Computed values

crystal	symmetry	case	method	remark	result	measured
cubic Ni₂SiO₄	Fd3̄m, No. 227	at 10 GPa	PBEsol	-	cell volume per atom 9 Å³ per atom	Ni2SiO4 (Fd-3m) at ambient pressure: volume = 9.30 Å³/atom (293 K, diffraction)
rhombohedral H₆FeO₃F₃	R3m, No. 160	-	PBEsol	not the ground state	crystallographic density Dx 2.223 g/cm3; avg. NN distance rNN 1.202 Å; mean Fe-site bond distance (CN = 6) 1.973 Å	H6FeO3F3 (phase not stated): density = 2.3 g/cm³
monoclinic CoTi₂S₄	C2/m, No. 12	-	PBEsol+DMFT	-	calculated band gap Eg 0.0 eV	-
rhombohedral ordered Cd₀.₆Zn₀.₄Se₀.₆Te₀.₄	R3m, No. 160	-	PBEsol	-	formation enthalpy -0.3 eV/atom	-
Mg3Au4Ga	P4/mmm	-	optB88-vdW+SOC	-	calculated band gap Eg 0.0 eV	-
orthorhombic Bi₂S₃	-	(100) plane strained biaxially by +3%, remaining dimensions unchanged	r2SCAN+rVV10	-	hole effective mass (harmonic mean over directions) 2.010 mₑ	-
monoclinic ZrTi₂V₆	C2/m, No. 12	-	AM05	-	density of states within about 0.2 eV of the Fermi energy 1.587 states/eV per atom	-
orthorhombic Ti₃TaNb₂GeSi₂	Ima2, No. 46	-	PET-OMAD-S (machine-learned potential)	-	bulk modulus B0 163 GPa	-
cubic ordered NiSi₀.₅Ge₀.₅	Fm3̄m, No. 225	at 12 GPa	PBEsol	without LO-TO splitting	ω_max(Γ) 266 1/cm	-
triclinic ScBiTe₃	P1̄, No. 2	-	PBEsol	-	hole effective mass (harmonic mean over directions) 0.371 mₑ	-
tetragonal Ti₃Cu₄	I4/mmm, No. 139	biaxial ε∥ = +1.2%, (001) plane	LDA	-	magnetization M 0.0 μB/atom	-
orthorhombic Ba₂ScBiPb₂O₉	Cmmm, No. 65	-	PBEsol	-	cell volume per atom 15 Å³ per atom	-
monoclinic ordered VTiS₂.₅Se₁.₅	Pm, No. 6	lattice parameters set to V₂Sn₂S₅Se₃ values	PBEsol+DMFT	-	largest persistent d-electron local moment in the paramagnet 1.116 Bohr magnetons; maximum instantaneous local moment of a d shell 1.998 Bohr magnetons; quasiparticle mass renormalization 1.937	-
tetragonal NaBiPb₂O₆	P4mm, No. 99	-	BLYP	doubtful: it includes the strain energy of another functional's geometry	formation enthalpy -0.9 eV/atom	-
trigonal Pb₅CdSeTe₅	P3m1, No. 156	lattice parameters set to Pb₅ZnSeTe₅ values	LAK	-	electron effective mass m* 0.23 mₑ	-
hexagonal RbSrSb	P6₃/mmc, No. 194	-	HSE12	-	calculated band gap Eg 1.3 eV	-
monoclinic ScMo₅	C2/m, No. 12	-	r²SCAN	-	unit-cell parameter a 10.16 Å; b 3.178 Å; unit cell dimension c 6.365 Å; crystallographic density Dx 8.943 g/cm3; avg. NN distance rNN 2.709 Å; cell angle beta (conventional cell) 108.5 deg	-
monoclinic ordered Zn₀.₆Cd₀.₂Hg₀.₂Se₀.₂Te₀.₈	Pm, No. 6	+3% [010] uniaxial strain, lateral dimensions fixed	HSE06	-	calculated band gap Eg 0.7 eV	-
monoclinic Ag₂InSeS₂	Cc, No. 9	(001) plane strained biaxially by +3%, remaining dimensions unchanged	r²SCAN	-	calculated band gap Eg 0.0 eV	-
hexagonal YbPt₅	P6/mmm, No. 191	+1.6% uniaxial deformation along [0001]	r²SCAN	-	uniaxial stress (+ tensile, − compressive) 5.046 GPa	-
tetragonal Ta₃TiCr₂Pt₂	I4mm, No. 107	lattice parameters set to Ta₃TiMo₂Pt₂ values	HSE06	-	calculated band gap Eg 0.0 eV	-
AgSc4AlSe8	P-42m	+1.2% uniaxial strain along [100]	LDA	-	calculated band gap Eg 1.6 eV	-
cubic Ti₃Te	Pm3̄n, No. 223	-1% uniaxial deformation along [001]	r2SCAN+SOC	-	density of states within about 0.2 eV of the Fermi energy 1.424 states/eV per atom; elastic strain energy 0.954 meV per atom; uniaxial stress (+ tensile, − compressive) -1.764 GPa	-
tetragonal Nb₂MoGe₂	P4/mbm, No. 127	-	rMS-RPBEl	-	formation enthalpy -0.4 eV/atom	-
Hf2Ir2Co2InPb	P-4m2	-	r²SCAN	-	reflectance (589 nm) 48.20 %; n at 589 nm 4.866; extinction coefficient at 589 nm 1.780; n at 193 nm 1.728; extinction coefficient at 193 nm 2.541	-
tetragonal Ti₂Cu₃	I4/mmm, No. 139	shear strain of +2.25% between the [001] and [100] directions	LDA	-	magnetization M 0.0 μB/atom	-
cubic CoNi	Pm3̄m, No. 221	-	mBEEF	-	calculated band gap Eg 0.0 eV	-
orthorhombic TaRuP	Pnma, No. 62	-	BLYP	doubtful: it includes the strain energy of another functional's geometry	formation enthalpy -0.5 eV/atom	-
orthorhombic Rh₂Pd₇	Fmmm, No. 69	-	HSE06	doubtful	formation enthalpy -0.1 eV/atom	-
SrIrIn	Pnma	-	LDA	doubtful: it includes the strain energy of another functional's geometry	formation enthalpy -0.4 eV/atom	-
tetragonal V₂O₅	I4/mmm, No. 139	-	r²SCAN	-	cell volume per atom 12 Å³ per atom	V2O5 (Pmmn): volume = 12.65 Å³/atom (diffraction)
tetragonal Ba₂CdN₂	I4/mmm, No. 139	-	r²SCAN	-	unit-cell parameter a 4.181 Å; unit cell dimension c 13.79 Å; crystallographic density Dx 5.718 g/cm3; avg. NN distance rNN 2.278 Å	-